DFT results

We ran AM05 on a bismuth dopant on a tin site in S1 Se1 Sn1 in I4<sub>1</sub>md (site fraction 1/8) (remark: doubtful: it includes the strain energy of another functional's geometry) and found that its substitution energy is 0.95 eV. We ran HSE06@PBE on Cd5STe4 in Cm and found that its theoretical widest gap near the Fermi level is 0.953 eV and its theoretical gap between filled and empty levels is 0.953 eV. When a chlorine dopant on an oxygen site (next to 4 Y) in lanthanum yttrium oxide (LaYO<sub>3</sub>) in P-3m1 (site fraction 1/18) is calculated with r2SCAN+D3(BJ)-ATM (remark: doubtful: it includes the strain energy of another functional's geometry), the substitution energy is 5.04 eV. We ran HSE06@PBE on HZO (HfZrO<sub>4</sub>) in P-4m2 and found that its theoretical widest gap near the Fermi level is 6.320 eV and its theoretical gap between filled and empty levels is 6.320 eV. We ran DFT-r2SCAN on the (110) surface of HfTiNi2Sn2 in Pmn21 (11.5 Å film) and found that its surface energy is 2.22 J/m². We ran DFT-PBE on the (010) face of rammelsbergite (nickel diarsenide) (8.6-Å-thick slab) and found that its work function is 4.71 eV. We ran PET-OMat-S (machine-learned potential) on the (100) face of niobium rhenium silicide NbReSi<sub>4</sub> in C2/m (11.9-Å-thick slab) and found that its surface energy is 1.80 J/m². When the (110) surface of CaH2 in Fm-3m (17.1 Å film) is calculated with DFT (LDA), the work function is 2.48 eV. When Al2 B2 Ga1 N6 Sc1 in Cm is calculated with PET-OMAD-S+D3(BJ) (machine-learned potential) (remark: doubtful: the cell and its end members may not have kept one structure), the energy of mixing from GaAl3B2N6 and GaSc3B2N6 in the Cm structure is 28.93 meV/atom. When the (010) face of titanium tin oxide TiSnO<sub>4</sub> in Cmmm (13.4-Å-thick slab) is calculated with DFT (LDA), the electron affinity is 5.77 eV. We ran DFT-PBE on a sheet of PdTa2S4Se2 and found that its density of states within about 0.4 eV of the Fermi level is 0.171 states/eV per atom. We ran DFT-PBE on Nb2W3C2N3 in P-6m2 and found that its lattice constant a is 2.940 Å and its lattice constant c is 14.34 Å. When Ti5Al in P-62m is calculated with MACE-MPA-0 (machine-learned potential) (remark: doubtful: the cell and its end members may not have kept one structure), the energy of mixing from Ti and Al in the P63/mmc structure is -159.5 meV/atom. We ran DFT-PBE on the (110) face of tantalum (Ta) in Im-3m (11.6-Å-thick slab) (remark: doubtful: it includes the strain energy of another functional's geometry) and found that its surface energy is 2.35 J/m². Experiment gives Ta (bcc, Im-3m) a mean surface energy of 2.8 J/m². We ran DFT-PBEsol on Ag1 Br1 Cl1 Na1(11-20) in R3m (4.1-Å-thick slab) and found that its electron affinity is 3.14 eV. We ran PBE0@PBE on orthorhombic lanthanum indate in Pnma and found that its theoretical band gap is 4.76 eV. When NaCl-type aluminum arsenide is calculated with DFT-PBEsol, the bulk modulus is 88 GPa. As measured, AlAs (zincblende, F-43m) has a bulk modulus of 77 GPa. We ran DFT-PBE on the (11-20) face of strontium subnitride (Sr<sub>2</sub>N) in R-3m (5.8-Å-thick slab) and found that its work function is 2.31 eV. We ran DFT (LDA) on a sheet of CrSiTe3 and found that its largest spin moment on one atom is 3.538 μB. We ran HSE06@PBE on the (100) surface of MgSiO3 in C2/m (18.9 Å film) and found that its theoretical band gap is 6.27 eV. When bulk MgSiO3 (enstatite, Pbca) is measured, the band gap is 8.8 eV (300 K, normal-incidence specular reflectance). When the tantalum vanadium oxide TaVO<sub>5</sub> in P2<sub>1</sub>/m is calculated with DFT-PBE (remark: doubtful: it includes the strain energy of another functional's geometry), the formation energy is -2.55 eV per atom. We ran DFT-PBEsol on the lithium iron germanide LiFe<sub>6</sub>Ge<sub>4</sub> in R-3m and found that its volume is 12.4 Å³ per atom. As measured, it has a volume of 13.13 Å³/atom (diffraction). When the (100) face of lithium copper bromide LiCuBr<sub>2</sub> in Pmn2<sub>1</sub> (8.0-Å-thick slab) is calculated with DFT-PBEsol, the ionization energy is 5.18 eV. When As3 Ga5 P2 in Imm2 is calculated with DFT-PBEsol, the electron effective mass is 0.06 electron masses. When Mg<sub>3</sub>Ag intermetallic in Immm is calculated with DFT-PBE, the formation energy is -0.11 eV per atom. We ran DFT-r2SCAN on alpha-cesium perrhenate(001) in I4<sub>1</sub>/amd (7.3-Å-thick slab) and found that its electron affinity is 2.96 eV. When a neutral native oxygen interstitial in cobalt zinc oxide CoZnO<sub>3</sub> in R-3 (40 atoms/cell) is calculated with DFT-PBE, the largest shift of a host atom is 0.860 Å. When β-bismuth arsenate(001) (8.7-Å-thick slab) is calculated with DFT-PBEsol, the electron affinity is 4.61 eV. We ran DFT (LDA) on YSc<sub>3</sub>Pt<sub>4</sub>Bi<sub>4</sub> intermetallic in P-43m and found that its volume is 22.4 Å³ per atom. We ran PBE+D3 on the (11-20) face of indium gallium arsenide In<sub>2</sub>GaAs<sub>3</sub> in P3m1 (8.4-Å-thick slab) and found that its ionization energy is 4.88 eV. We ran DFT-PBEsol on the (110) face of lead metastannate (PbSnO<sub>3</sub>) in Cmcm (9.3-Å-thick slab) and found that its surface energy is 0.86 J/m². When the (010) face of indium aluminum phosphide In<sub>2</sub>AlP<sub>3</sub> in Imm2 (12.2-Å-thick slab) is calculated with HSE06@PBE, the electron affinity is 3.78 eV.